When Ge (space group I4/mmm, no. 139) is calculated with MS1, the computed band gap is 0.0 eV.
We ran PET-OMat-S (machine-learned potential) on La2ZrScGe2 (space group Immm) and found that its average volume per atom is 26 Å3/atom.
We ran DFT (PBEsol) on the Zr-Ti-Zn compound ZrTi3Zn4 (space group P4mm, no. 99) and found that its second-order elastic constant C33 is 163.7 GPa, its second-order elastic constant C44 is 78.70 GPa, its ν (Hill average) is 0.295, its longitudinal sound speed in the polycrystalline material is 5.296 km s⁻¹, its transverse elastic wave velocity in the polycrystal is 2.855 km s⁻¹ and its Debye temperature from elastic constants is 377.9 K.
When the Mn-Ni-Pt compound Mn2NiPt9 (space group P-3m1, no. 164) (+0.8% biaxial strain in the (0001) plane) is calculated with v2-sregTM, the magnetization M is 0.8 μB per atom.
We ran DFT-LDA on NaMgSb (sodium magnesium antimonide) (space group F-43m, no. 216) and found that its K0 is 37 GPa.
When α-Ta is calculated with DFT (r2SCAN), the average volume per atom is 18 Å3/atom. Experimentally, it has a volume of 18.01 Å³/atom (diffraction).
We ran SG4 on Zr2InMg (space group P4/mmm) and found that its density of states within about 0.2 eV of the Fermi energy is 0.892 states/eV per atom and its average Fermi velocity is 3.209 10⁵ m/s.
We ran AM05 on the W-Ni compound WNi2 (space group Immm, no. 71) and found that its density of states within about 0.2 eV of the Fermi energy is 0.612 states/eV per atom and its average Fermi velocity is 4.088 10⁵ m/s.
When Rb2ZnCl4 (rubidium zinc chloride) (space group I4/mmm, no. 139) is calculated with G0W0+BSE, the Eb (lowest direct exciton) is 1.120 eV, the lowest optically allowed excitonic transition energy is 5.589 eV and the n(589 nm) with excitonic effects is 1.696.
When V4AuAlC2 (vanadium gold aluminum carbide) (space group P-6m2, no. 187) is calculated with optB86b-vdW, the average volume per atom is 12 Å3/atom.
We ran HISS on InGa2BP4 (space group R3m) (on the lattice of InGa2BAs4) and found that its computed min. direct gap is 1.058 eV.
We ran DFT-LDA on the Ca-Ti-Ir compound CaTi2Ir2 (space group I4/mmm, no. 139) (at 2.5 GPa) and found that its computed band gap is 0.0 eV.